Calculated properties

We ran an independent-particle absorption spectrum (r2SCAN+rVV10, shifted to HSE06's gap) on orthorhombic indium monosulfide (Pnnm, No. 58) and found that its calculated energy of the absorption threshold above the fundamental gap is 0.62 eV, its optical birefringence at 589 nm is 0.610 and its refractive index at 589 nm is 3.23.
Experimentally, WS2 (P63/mmc) has a refractive index of 3.75 (at 1550 nm, in the basal plane, spectroscopic ellipsometry) and a size of the birefringence of 1.31 (roughly, optically negative, for light of 1,550 nm, by spectroscopic ellipsometry, on exfoliated multilayer flakes). When tungsten disulfide (WS2) (P-62c, No. 190) (gap: HSE06, wavelength: 589, thickness: 500) is calculated with an independent-particle absorption spectrum (r2SCAN+rVV10, shifted to HSE06's gap), the calculated energy of the absorption threshold above the fundamental gap is 0.62 eV, the refractive index at 589 nm is 3.62 and the optical birefringence at 589 nm is 1.129.
We ran an independent-particle absorption spectrum (r2SCAN, shifted to HSE06's gap) on La2Ti4O11 (P21) (gap: HSE06, wavelength: 589, thickness: 500) and found that its calculated energy of the absorption threshold above the fundamental gap is 0.06 eV, its refractive index at 589 nm is 2.43 and its optical birefringence at 589 nm is 0.148.
We ran an independent-particle absorption spectrum (r2SCAN+rVV10, shifted to HSE06's gap) on Tl4RaSe7 (Pc, No. 7) and found that its calculated energy of the absorption threshold above the fundamental gap is 0.07 eV.
We ran an independent-particle absorption spectrum (r2SCAN, shifted to HSE06's gap) on Be2In2Si2O7 (Pc) and found that its calculated energy of the absorption threshold above the fundamental gap is 0.42 eV, its optical birefringence at 589 nm is 0.344 and its refractive index at 589 nm is 2.06.
We ran an independent-particle absorption spectrum (r2SCAN+rVV10, shifted to HSE06's gap) on PtSnSe (Pca21) (gap: HSE06, wavelength: 589, thickness: 500) and found that its calculated energy of the absorption threshold above the fundamental gap is 0.57 eV, its refractive index at 589 nm is 4.90 and its optical birefringence at 589 nm is 0.210.
As measured, GeSe2 (phase not stated) has a refractive index of 3.32 (at 589 nm, greatest principal value). When cristobalite-like germanium diselenide (I-42d, No. 122) (gap: HSE06, wavelength: 589, thickness: 500) is calculated with an independent-particle absorption spectrum (r2SCAN+rVV10, shifted to HSE06's gap), the calculated energy of the absorption threshold above the fundamental gap is 0.47 eV, the refractive index at 589 nm is 2.94 and the optical birefringence at 589 nm is 0.048.
When ZnSnO2 (Pca21, No. 29) is calculated with an independent-particle absorption spectrum (r2SCAN, shifted to HSE06's gap), the calculated energy of the absorption threshold above the fundamental gap is 0.09 eV, the optical birefringence at 589 nm is 0.028 and the refractive index at 589 nm is 2.25.